1. ordered TaAs₀.₅P₀.₅, (010)-oriented film, ~8 Å thick ({100} of the parent tetragonal lattice), outermost As replaced by Sb: DFT (LDA) work function 4.88 eV
2. InBiPCl (R3m), 2D sheet, 3L: DFT-HSE06 (remark: doubtful) work function 5.95 eV
3. Pd4S (P-421c), (100) surface, 7.6 Å film: DFT-r2SCAN work function 4.86 eV
4. Pb₃CSe (P3m1), 2D sheet, 2L: DFT-PBE (remark: doubtful) work function 3.41 eV
5. TiMo2Si6 (C222), (001) surface, 12.9 Å film: DFT-PBE work function 4.18 eV
6. NbSSe, 2D sheet: DFT-r2SCAN (remark: doubtful) work function 4.93 eV
7. VSe2 (P-3m1), sheet, 1 layer: PBE+D3(BJ) (remark: not the ground state) work function 4.96 eV [expt.: VSe2 (P-3m1): work function 5 eV (film, 1 layer, 300 K, synchrotron photoemission)]
8. Mg₂ZnO₃ (P2₁/m), (100) surface, film 10.2 angstroms in thickness: DFT (LDA) work function 5.53 eV
9. RbSn₃, (0001)-oriented film, t ≈ 8 Å, outermost Rb atoms replaced with Li: DFT-PBEsol work function 3.36 eV
10. CaPd₂Ge₂ (I4/mmm), (100) surface, film 6.4 angstroms in thickness: DFT-r2SCAN work function 3.93 eV
11. TiSnSSe₃ (Pm), 2D sheet, 1 monolayer: r2SCAN+SOC work function 5.86 eV
12. ordered W₀.₅Mo₀.₅O₂, Mo-site Nb in a sheet, substituted fraction x = 1/6: DFT-PBEsol work function 6.60 eV
13. RuPt₄ (I4/mmm), (110) surface, film 3.9 angstroms in thickness: DFT-PBE work function 5.62 eV
14. tungsten telluride (WTe₂), W-site In in a sheet, 14.3% In-doped: DFT (LDA) work function 4.94 eV
15. MnSb₄, (110)-oriented film, t ≈ 8 Å, outermost Sb atoms replaced with P: DFT-PBE work function 4.78 eV
16. graphite (carbon) (P6₃/mmc), 2D sheet, 4L: rev-vdW-DF2 (remark: doubtful) work function 4.49 eV [expt.: C (graphene, P63/mmc): work function 4.46 eV (monolayer, threshold X-PEEM)]
17. ordered Hf₀.₅Zr₀.₅Se₁.₅Te₀.₅ (Pm), 2D sheet, 2L: DFT (LDA) work function 5.19 eV
18. Ti2MoSi6 (C222), (001) surface, 19.6 Å film: DFT-PBE work function 3.73 eV
19. aluminium (Al), (0001)-oriented film, t ≈ 12 Å, outermost Al atoms replaced with In: revPBE work function 3.50 eV
20. titanium monoaluminide (TiAl) (P-6m2), (11-20) surface, film 7.1 angstroms in thickness: DFT-PBEsol work function 3.45 eV
21. InGaSe₃ (R3m), 2D sheet, 2L: PBE+D4 (remark: doubtful) work function 6.14 eV
22. ZrTi₂N₃ (P-3m1), (10-10) surface, film 10.6 angstroms in thickness: DFT-PBEsol work function 4.02 eV
23. Hf₃Ge₂ (P4/mbm), (100) surface, film 10.8 angstroms in thickness: DFT-PBEsol work function 3.93 eV
24. Li₄MgHg₂Ge (R3m), (11-20) surface, film 6.8 angstroms in thickness: vdW-DF work function 3.39 eV
25. AgCd (P-6m2), (11-20) surface, 6.0 Å film: DFT-PBEsol work function 4.20 eV
26. ZnSnAsSb (R3m), (11-20) surface, film 6.4 angstroms in thickness: rev-vdW-DF2 work function 4.94 eV
27. SrPtZnGa (R3m), (11-20) surface, film 10.9 angstroms in thickness: r2SCAN+SOC work function 3.63 eV
28. ordered Sn₀.₅Ge₀.₅ (Fmmm), (100) surface, film 8.2 angstroms in thickness: DFT (LDA) work function 4.40 eV
29. MgZrN₂ (R-3m), (11-20) surface, film 4.8 angstroms in thickness: DFT-PBEsol work function 3.23 eV
30. HfZrSi2 (Pmc21), (010) surface, 15.9 Å film: DFT-PBE work function 3.86 eV
31. fluorite-type nickel disilicide, (111) surface, film 12.4 angstroms in thickness: DFT-PBEsol work function 4.61 eV [expt.: NiSi2 (Fm-3m): work function 5.03 eV]
32. TaVC₂ (P4/mmm), (110) surface, film 6.5 angstroms in thickness: DFT-r2SCAN work function 3.70 eV